Calculated properties

crystal, symmetry, case, measured, method, remark, result
GeSi, "P1, triclinic", -, -, DFT (PBE), -, lattice constant a 3.978 Å; lattice constant b 6.518 Å; lattice constant c 7.418 Å
AsCdClMg, "P3m1, trigonal", -, -, r2SCAN meta-GGA, -, lattice constant a 4.407 Å; lattice constant c 6.667 Å; density 3.659 g/cm³; mean distance to the nearest neighbour 2.544 Å; shortest distance between two atoms 2.495 Å
BCNb2Sc2, "Cm, monoclinic", -, -, DFT (PBE), -, lattice constant a 11.20 Å; lattice constant b 6.513 Å; lattice constant c 6.490 Å; β of the conventional cell 124.5 °
Cu (copper), "Fm-3m, cubic", "Ag(Cu) center, 1/27 substitution", -, DFT (PBE), -, lattice constant a 3.655 Å; mean distance from the doped site to its 12 nearest neighbours 2.627 Å; change in volume per atom 1.919 %
ZnSiN2, R3m, under -1% of biaxial strain in the (0001) plane (on the ordered crystal's own axes), -, DFT (PBE), -, lattice constant a 3.055 Å; lattice constant c 15.77 Å
InGa5P6 (indium gallium phosphide), "P3m1, trigonal", "Al(Ga) center (site 3 of 5), 1/15 substitution", -, r2SCAN meta-GGA, -, lattice constant a 3.893 Å; lattice constant c 19.33 Å; mean distance from the doped site to its 4 nearest neighbours 2.372 Å; change in volume per atom 0.094 %
SSeZn2, "P3m1, trigonal", "I(Se) center (site 2 of 2), 1/8 substitution", -, DFT (PBEsol), -, lattice constant a 3.921 Å; lattice constant c 12.88 Å; mean distance from the doped site to its 4 nearest neighbours 2.767 Å; change in volume per atom 2.986 %
Ge3Si2C, P3m1, "Bi substituting for Ge (next to 3 Ge and 1 Si), 1 in 12", -, DFT (PBEsol), -, lattice constant a 3.748 Å; lattice constant c 9.318 Å; mean distance from the doped site to its 4 nearest neighbours 2.621 Å; change in volume per atom 3.243 %
Cu4OSe, "P-43m, cubic", -, -, DFT (PBEsol), -, lattice constant a 4.674 Å; density 5.678 g/cm³; mean distance to the nearest neighbour 1.896 Å; mean distance from Se to its 4 nearest neighbours 2.216 Å
GeSeSnTe, "Pmn2_1, orthorhombic", "Sb(Te) center, Sb doping level: 12.5%", -, rev-vdW-DF2, -, lattice constant a 4.127 Å; lattice constant b 11.50 Å; lattice constant c 4.684 Å; mean distance from the doped site to its 6 nearest neighbours 3.149 Å; change in volume per atom -0.627 %
HfS2Se2Ti, "Pm, monoclinic", -, -, PBE+D3(BJ), -, lattice constant a 5.837 Å; lattice constant b 3.552 Å; lattice constant c 6.149 Å; density 5.841 g/cm³; mean distance to the nearest neighbour 2.494 Å; β of the conventional cell 90.67 °
Cd4SeTe3, Pm, -, -, r2SCAN meta-GGA, -, lattice constant a 7.465 Å; lattice constant b 4.559 Å; lattice constant c 7.894 Å
BeZnSe2 (beryllium zinc selenide), "R3m, rhombohedral", -, -, r2SCAN meta-GGA, -, lattice constant a 3.833 Å; lattice constant c 18.86 Å
Se2Sn3Te, "Immm, orthorhombic", -, -, r2SCAN meta-GGA, -, lattice constant a 4.335 Å; lattice constant b 6.157 Å; lattice constant c 13.00 Å; density 6.142 g/cm³; mean distance to the nearest neighbour 3.024 Å; shortest distance between two atoms 3.008 Å
MoS3Se3W2, -, ultrathin sheet, -, DFT (PBE), -, lattice constant a 3.251 Å; lattice constant b 16.88 Å; mean distance to the nearest neighbour 2.456 Å; height between the outermost atoms 3.431 Å; mean distance from S to its 3 nearest neighbours 2.419 Å
CaHgOS, "P6_3mc, hexagonal", "In(Ca) center, +1.6% biaxial strain in the (0001) plane (indexed on the ordered cell), 1 in 8", -, DFT (PBEsol), -, lattice constant a 3.895 Å; lattice constant c 12.02 Å; mean distance from the doped site to its 3 nearest neighbours 2.215 Å; change in volume per atom 0.143 %
In2PSb, P3m1, "S substituting for Sb, 11.1% S", -, DFT (PBEsol), -, lattice constant a 4.365 Å; lattice constant c 7.158 Å; mean distance from the doped site to its 4 nearest neighbours 2.657 Å; change in volume per atom -1.027 %
Cu2HfP2 (copper hafnium phosphide), "P-3m1, trigonal", -, "a = 3.799, c = 6.16 Å (powder)", DFT (PBEsol), -, lattice constant a 3.770 Å; lattice constant c 6.084 Å; density 8.151 g/cm³; mean distance to the nearest neighbour 2.356 Å; shortest distance between two atoms 2.284 Å
Ca-In compound CaIn2, "P6_3/mmc, hexagonal", "Ga(In) center, 25% Ga doping, -2.4% biaxial strain in the (0001) plane", -, DFT (PBEsol), -, lattice constant a 4.742 Å; lattice constant c 7.545 Å; mean distance from the doped site to its 7 nearest neighbours 2.954 Å; change in volume per atom -2.316 %
α-zirconium monosilicide, -, -, "a = 6.993, b = 3.784, c = 5.3 Å (powder, Debye-Scherrer XRD, on the paper's own axes)", DFT (PBE), -, lattice constant a 7.015 Å; lattice constant b 3.804 Å; lattice constant c 5.321 Å
TiO (titanium monoxide), "P-6m2, hexagonal", -, "TiO (Fm-3m): density 4.92 g/cm³ (crystal contains vacancies, below X-ray density, mass and volume)", DFT (PBEsol), -, lattice constant a 2.790 Å; lattice constant c 2.796 Å; density 5.626 g/cm³; mean distance to the nearest neighbour 2.133 Å; shortest distance between two atoms 2.133 Å
trigonal tellurium, -, "Br(Te) center, 1/27 substitution", -, DFT (PBEsol), -, lattice constant a 4.291 Å; lattice constant c 5.996 Å; mean distance from the doped site to its 2 nearest neighbours 3.149 Å; change in volume per atom -0.363 %
Mn2P (dimanganese phosphide), "P-62m, hexagonal", -, "a = 6.059, c = 3.44 Å (C22)", DFT (PBE), -, lattice constant a 6.071 Å; lattice constant c 3.259 Å
CsAlO2, Fd-3m, -, a = 8.098 Å (diffraction), DFT (PBE), -, lattice constant a 8.207 Å
InP2S7Tl, "C2, monoclinic", "As(P) center, 1/6 substitution", -, DFT (PBE), -, lattice constant a 8.973 Å; lattice constant b 10.20 Å; lattice constant c 6.874 Å; mean distance from the doped site to its 4 nearest neighbours 2.205 Å; change in volume per atom 1.187 %
diamond-cubic germanium, -, -, "a = 5.646 Å (cubic), density 5.32 g/cm³ (fcc, 293 K)", r2SCAN meta-GGA, -, lattice constant a 5.673 Å; density 5.283 g/cm³; mean distance to the nearest neighbour 2.457 Å; shortest distance between two atoms other than H 2.457 Å
As7Ga2In6P, "Pm, monoclinic", "Mg(Ga) center (next to 3 As and 1 P), 1/4 substitution", -, r2SCAN meta-GGA, -, lattice constant a 5.986 Å; lattice constant b 4.223 Å; lattice constant c 17.01 Å; mean distance from the doped site to its 4 nearest neighbours 2.586 Å; change in volume per atom 0.912 %
S3Sn2Te, "R-3m, rhombohedral", "As(S) center, 1/12 substitution", -, DFT (PBEsol), -, lattice constant a 7.714 Å; lattice constant c 17.48 Å; mean distance from the doped site to its 3 nearest neighbours 2.748 Å; change in volume per atom 0.902 %
CdI2-type manganese(II) iodide, -, -, "a = 4.16, c = 6.82 Å (CdI2 type), density 5 g/cm³ (given as specific gravity)", rev-vdW-DF2, not the ground state, lattice constant a 4.101 Å; lattice constant c 6.775 Å; density 5.196 g/cm³; mean distance to the nearest neighbour 2.890 Å; mean spacing of the layers 6.775 Å
Ba2YCu3O8, P4/mmm, -, -, r2SCAN meta-GGA, -, lattice constant a 3.881 Å; lattice constant c 11.42 Å
Ge5Si3C2, Cm, "Sb substituting for Ge (site 1 of 5), 20% Sb", -, r2SCAN meta-GGA, -, lattice constant a 19.54 Å; lattice constant b 3.764 Å; lattice constant c 5.030 Å; mean distance from the doped site to its 4 nearest neighbours 2.626 Å; change in volume per atom 5.203 %
S5Se3Sn4, "R3m, rhombohedral", "Br(S) center (site 3 of 3), Br doping level: 20%", -, DFT-LDA, -, lattice constant a 7.472 Å; lattice constant c 18.06 Å; mean distance from the doped site to its 3 nearest neighbours 2.883 Å; change in volume per atom 2.432 %